With DFT-PBE, we obtain for In$_{2}$ScAlN$_{4}$ (indium scandium aluminum nitride) (Pm) (+3% biaxial strain in the (100) plane) a computed smallest direct gap of 1.025 eV.

With PBE0, we obtain for rock-salt SnTe (Fm-3m) (remark: doubtful: the run may have ended in a false, metastable or unconverged electronic or spin state) a computed smallest direct gap of 0.511 eV. When it is measured, the band gap is 0.18 eV (rock salt).

Calculations on GeSi$_{2}$N$_{4}$ (P2$_{1}$/m) (+2.4% uniaxial strain along [001], other dimensions held) with DFT-PBE yield a computed smallest direct gap of 3.244 eV.

Calculations on Mo$_{4}$S$_{4}$Se$_{3}$Te (P3m1) with PBE+D3(BJ) yield a computed smallest direct gap of 0.474 eV.

With PBE+D3(BJ), we obtain for GeSi$_{5}$C$_{6}$ (P31m) a computed smallest direct gap of 2.421 eV.

Calculations on LaAlS$_{3}$ (lanthanum aluminum sulfide) (I-4m2) (on the lattice of LaAlSe3) with DFT-r2SCAN yield a computed smallest direct gap of 0.808 eV.

With PBE0@PBE, we obtain for α-PbF2 (Pnma) (+1.2% biaxial strain in the (001) plane) a computed smallest direct gap of 6.556 eV. In the lab, unstrained PbF2 (cubic, Fm-3m) shows a band gap of 5.0 eV.

With DFT-HSE06, we obtain for LiInPCl (R3m) (at 8 GPa) a computed smallest direct gap of 2.030 eV.

With PBE0@PBE, we obtain for diopside (CaMgSi2O6) (C2/c) (+0.75% uniaxial strain along [010]) a computed smallest direct gap of 7.508 eV.

Calculations on WMo3Se2Te6 (P3m1) (+2.4% biaxial strain in the (0001) plane) with rVV10 (remark: doubtful: the gap is so narrow that the bands may be crossed or inverted) yield a computed smallest direct gap of 0.180 eV.

With DFT-PBE, we obtain for molybdenum trioxide (Pna2$_{1}$) (+0.75% shear strain between [001] and [010]) a computed smallest direct gap of 1.632 eV. Experimentally, MoO3 (orthorhombic alpha-MoO3, Pnma) has a smallest direct gap of 3.2 eV (nanostructure, diffuse reflectance spectroscopy).

With GW (G0W0 from LDA), we obtain for GeSi$_{3}$ (P-4m2) a computed smallest direct gap of 1.155 eV.

With DFT-HSE06, we obtain for ThRb2F6 (No. 189) a computed smallest direct gap of 8.853 eV.

With DFT-PBEsol, we obtain for CdZn$_{3}$S$_{2}$Se$_{2}$ (Cmm2) a computed smallest direct gap of 1.213 eV.

With HSE06@PBE, we obtain for silica (Cmce) a computed smallest direct gap of 7.195 eV. In experiments on SiO2 (P42/mnm), the optical gap is 8.75 eV (single crystal, 290 K, optical absorption threshold).

Calculations on Al3PAs2 (Imm2) (-1.5% uniaxial strain along [010]) with HSE06@PBE yield a computed smallest direct gap of 2.294 eV.